DFT results

We ran HSE06 on Ta2Hf6Si2GeC (C2, no. 5) and found that its volume is 17.1 Å³/atom. We ran r²SCAN on AlGa2AsS3 (Cm, no. 8) and found that its volume is 22.5 Å³/atom. When AlFe2 (P-3m1, no. 164) is calculated with GGA-PBEsol, the volume is 11.8 Å³/atom. When NbRbCsI6 (F-43m, no. 216) is calculated with vdW-DF3-opt1, the volume is 39.6 Å³/atom. When MgRb2CsBr5 (Immm, no. 71) is calculated with MACE-MPA-0 (machine-learned potential), the volume is 39.2 Å³/atom. When PdBaO3 (C2/m, no. 12) is calculated with vdW-DF-cx, the volume is 14.8 Å³/atom. When W9V2Nb (Immm, no. 71) is calculated with GGA-PBEsol, the volume is 15.4 Å³/atom. We ran r²SCAN on Cu2Ir2SO5 (Cm, no. 8) and found that its volume is 12.5 Å³/atom. When GaZnAuTi (P-1, no. 2) is calculated with BEEF-vdW, the volume is 16.4 Å³/atom. When Mg2Y2Pd8SnPb3 (Cm) is calculated with r²SCAN, the volume is 18.8 Å³/atom. We ran r²SCAN+SOC on Mo3V2Nb4 (P-3m1, no. 164) and found that its volume is 16.1 Å³/atom. We ran mBEEF on ZnO2 (Fm-3m) and found that its volume is 9.9 Å³/atom. We ran r²SCAN on ZnCd2BeS4 (R3m, no. 160) and found that its volume is 21.1 Å³/atom. When Ru8Ir (C2/m, no. 12) is calculated with r²SCAN, the volume is 13.7 Å³/atom. When CuSr2Ba (R-3m, no. 166) is calculated with GGA-PBEsol, the volume is 43.6 Å³/atom. We ran PET-OMat-S+D3(BJ) (machine-learned potential) on ZnSe (R3m) and found that its volume is 22.7 Å³/atom. Experiment gives ZnSe (F-43m) a volume of 22.76 Å³/atom (diffraction). When PbSn3Ca2Sr2Te8 (C2/m, no. 12) is calculated with r²SCAN, the volume is 34.5 Å³/atom. We ran PET-MAD-S 1.6 (machine-learned potential) on ordered Hf0.75Zr0.25InN2 (I4mm, no. 107) and found that its volume is 12.3 Å³/atom. When MgGePAs (I212121, no. 24) is calculated with PET-MAD-S 1.6 (machine-learned potential), the volume is 23.4 Å³/atom. We ran MEAM (force field) on Ni7Ti6 (R-3m, no. 166) and found that its volume is 13.6 Å³/atom. We ran HSE06 on UCaBa2O6 (P21/c, no. 14) and found that its volume is 16.3 Å³/atom. We ran r²SCAN on Al3Ti2 (Fmmm, no. 69) and found that its volume is 16.0 Å³/atom. When Mn2YPN (Cmcm, no. 63) is calculated with r²SCAN+rVV10, the volume is 13.3 Å³/atom. When SnTiZrS6 (P1, no. 1) is calculated with r²SCAN+D3(BJ), the volume is 21.8 Å³/atom. We ran LDA on In2Po5 (C2/m, no. 12) and found that its volume is 35.6 Å³/atom. We ran PET-OMat-S (machine-learned potential) on FeSb2 (iron diantimonide) (Pnnm, no. 58) and found that its volume is 20.4 Å³/atom. In experiments on FeSb2 (Pnnm), the volume is 20.32 Å³/atom (diffraction). When HfSe3 (P21/m) is calculated with rVV10, the volume is 24.4 Å³/atom. When Mg3InLa2PtLi (Cm) is calculated with GGA-PBEsol, the volume is 23.6 Å³/atom. We ran r²SCAN on Zn3STe2 (Imm2) and found that its volume is 25.3 Å³/atom. When BaSnO3 (barium tin oxide) (R-3, no. 148) is calculated with GGA-PBEsol, the volume is 16.0 Å³/atom. As measured, BaSnO3 (Pm-3m) has a volume of 13.87 Å³/atom (diffraction). When Hf2Si (dihafnium silicide) (P-62m, no. 189) is calculated with r²SCAN+SOC, the volume is 18.8 Å³/atom. When Zn4SbPN6 (Cm, no. 8) is calculated with WC, the volume is 11.8 Å³/atom.